Computed values

Within DD-RSH-CAM, ordered Cd$_{0.4}$Zn$_{0.6}$O (Cm, #8) (uniaxial strain ε = -1.2% along [100]) is found to have a calculated minimum vertical band gap of 2.433 eV. In experiments on Cd0.4Zn0.6O (alloy, wurtzite, P63mc), the optical gap is 2.95 eV (direct, electrodeposited polycrystalline film, optical transmission).
Within r2SCANh, beta-cristobalite silicon(IV) oxide (I$\bar{4}$2d, #122) is found to have a calculated minimum vertical band gap of 7.429 eV. As measured, SiO2 (P42/mnm) has an optical gap of 8.75 eV (single crystal, 290 K, optical absorption threshold).
CaCu$_2$SiS$_3$Se (Cm, #8) was studied in r2SCAN+SOC, where its calculated minimum vertical band gap equals 2.087 eV.
Within rev-vdW-DF2, Cs3CdH5 (I4/mcm) is found to have a calculated minimum vertical band gap of 2.585 eV.
LiAlS2 (I-42d) was studied in DFT (LDA), where its calculated minimum vertical band gap equals 3.200 eV.
Within vdW-DF3-opt2, ordered In$_{0.6}$Ga$_{0.2}$Al$_{0.2}$P (Cm, #8) (pressure: 2 GPa) is found to have a calculated minimum vertical band gap of 1.142 eV.
AuTlBr4 (C2/m) (-2.25% biaxial strain in the (010) plane) was studied in DFT-HSE06, where its calculated minimum vertical band gap equals 1.538 eV.
Lu$_4$N$_2$O$_3$ (C2/m, #12) (lattice parameters set to La$_4$N$_2$O$_3$ values) was studied in DD-RSH-CAM, where its calculated minimum vertical band gap equals 3.570 eV.